| crystal | space group | experiment | functional | result |
|---|---|---|---|---|
| YTlF6 | Amm2, #38 | - | HSE06 | computed least direct gap 4.49 eV; density 7.05 g/cm³ |
| WLuN3 | Pmc21, #26 | - | HSE06 | computed least direct gap 2.22 eV |
| HfThBa2O6 | C2/m, #12 | - | HSE06 | computed least direct gap 5.96 eV; density 7.94 g/cm³; energy above competing phases 38 meV/atom |
| NiTeI6 | R3, #146 | - | r²SCAN+rVV10 | computed least direct gap 1.63 eV |
| Sn2GeO6 | P42/mnm, #136 | - | PBE | computed least direct gap 0.70 eV |
| BeMgLaH7 | Cm, #8 | - | r²SCANh | computed least direct gap 4.28 eV; density 2.96 g/cm³ |
| NaMnF3 (sodium manganese trifluoride) | Fdd2, #43 | - | r²SCAN+U | computed least direct gap 3.50 eV |
| Zr3Sc2N6 | C2/m, #12 | - | r2SCAN | computed least direct gap 1.54 eV |
| MnTl3Br5 | C2/c, #15 | - | r²SCAN+rVV10 | computed least direct gap 2.40 eV |
| PbMnF6 | R-3 | - | r²SCAN+U | computed least direct gap 0.60 eV |
| UZrO4Cl2 | Amm2 | - | r²SCAN+rVV10 | computed least direct gap 0.71 eV |
| Li5OI3 | P4/mmm | - | PBE | computed least direct gap 4.25 eV |
| ScRbO2 | P63/mmc, #194 | - | HSE06 | computed least direct gap 5.59 eV |
| Ni3Cu2O5 | C2/c, #15 | - | r2SCAN | computed least direct gap 0.86 eV |
| TaAlK2S5 | P-1, #2 | - | HSE06 | computed least direct gap 1.57 eV |
| Hf2LaNaO6 | R3, #146 | - | HSE06 | computed least direct gap 5.74 eV |
| SrLiAs | P63/mmc, #194 | - | r2SCAN | computed least direct gap 1.75 eV |
| InI | P4/nmm | - | HSE06 | computed least direct gap 1.47 eV |
| PtTiO4 | Imma | - | HSE06 | computed least direct gap 3.35 eV; density 6.65 g/cm³; energy above competing phases 166 meV/atom |
| Ag2GeTe3 | Cmc21 | - | HSE06 | computed least direct gap 0.72 eV |
| PdSeS | Cc, #9 | PdSeS (alloy, Pbca): band gap = 0.65 eV | HSE06 | computed least direct gap 1.94 eV |
| low-temperature orthorhombic NaCN | Pmmn | NaCN (Fm-3m): density = 1.546 g/cm³ | HSE06 | computed least direct gap 7.09 eV; density 1.67 g/cm³; energy above competing phases 186 meV/atom |
| ScICl3 | C2/m, #12 | - | HSE06 | computed least direct gap 1.89 eV |
| Na2SiAs2 | Ibam | - | HSE06 | computed least direct gap 1.65 eV |